Calculated properties

Hf2VSe4Te2 [C2/m], at 6 GPa | r²SCAN+D3(BJ) | magnetic moment 0.18 μB/atom
Bi2S3 [P31c], +1.6% biaxial strain in the (0001) plane, other dimensions held | r2SCAN | energy relative to the unstrained cell 2.130 meV/atom | mean in-plane stress, positive in tension 0.842 GPa
Bi2O2Se [I4/mmm], -0.75% uniaxial strain along [100] | PBEsol | hole mass (harmonic mean over directions) 0.463 m_e | energy relative to the unstrained cell 0.375 meV/atom | uniaxial stress, positive in tension -0.917 GPa [experiment: unstrained Bi2O2Se (I4/mmm): hole mass 0.3 m_e (single crystal, transverse, ARPES)]
SnTe3 [P4/mmm] | revTPSS | volume 31.8 Å³/atom
Sr2InAg4Ga3 [P-4m2] | MS0 (remark: doubtful: it includes the strain energy of another functional's geometry) | formation energy -0.38 eV/atom
Ba2VMoO6 [Fm-3m], at 10 GPa | PBEsol | lattice constant a 7.786 Å | density 7.283 g/cm³ | mean distance to the nearest neighbour 2.094 Å | mean distance from the V site to its 6 nearest neighbours 1.924 Å
ZnH12TeO9 [R3], at 3 GPa | PBEsol (remark: doubtful) | hole mass (harmonic mean over directions) 2.822 m_e
HgI [I4/mmm], at 2 GPa | rev-vdW-DF2 | electron effective mass 0.15 m_e